[r²SCAN] Ga9Rh2 [I4/m]: formation energy = -0.2 eV/atom
[r²SCAN] CaGaN [P4/nmm]: formation energy = -0.9 eV/atom
[r²SCAN] Si28B4C31 [P-43m]: formation energy = -0.2 eV/atom
[r2SCAN+rVV10] TlNa3F6 [P31c]: formation energy = -2.6 eV/atom
[r²SCAN] Bi2AlGa2InSb2 [R3m]: formation energy = -0.1 eV/atom
[r²SCAN] Ga2Y6O [P21/c]: formation energy = -1.0 eV/atom
[r2SCAN+rVV10] CdYbCaSb2 [Cmc21]: formation energy = -0.9 eV/atom
[r²SCAN] FeNi8 [Cmmm]: formation energy = -0.1 eV/atom
[r²SCAN] Pt3B2 [P63/mmc]: formation energy = -0.2 eV/atom
[r²SCAN] Al7Os4Ge [P4mm]: formation energy = -0.5 eV/atom
[HSE] Ge7SiO16 [Immm]: formation energy = -1.8 eV/atom
[r2SCAN+U] Ni2Sr3O6 [R-3c]: formation energy = -2.2 eV/atom
[r2SCAN+rVV10] CdPtTe2Cl2 [P-3m1]: formation energy = -0.9 eV/atom
[r²SCAN] Rb2Ba2Mg7Ga4F24 [Fd-3m]: formation energy = -3.4 eV/atom
[r2SCAN+rVV10] gamma-InSe [R3m]: formation energy = -0.7 eV/atom; vs experiment: formation enthalpy -0.611 eV per atom (at 298 K)
[rev-vdW-DF2] MoSiP3 [P-3m1]: formation energy = -0.4 eV/atom
[r²SCAN] B2P2O7F2 [P-3]: formation energy = -2.5 eV/atom
[r²SCAN] In2Ga2GeO5N2 [P63mc]: formation energy = -1.4 eV/atom
[r²SCAN] L12 Fe3Ge: formation energy = -0.1 eV/atom
[r²SCAN] Ga3CuZr2 [Cm]: formation energy = -0.6 eV/atom
[r²SCAN] Pd3CaBa3Si20 [Pm-3n]: formation energy = -0.3 eV/atom
[r²SCAN] SrWSiN4 [P1]: formation energy = -1.1 eV/atom
[r²SCAN] CsRb2Ta3O12B2 [Amm2]: formation energy = -2.8 eV/atom
[r2SCAN+rVV10] TiIn2S5 [C2/m]: formation energy = -1.0 eV/atom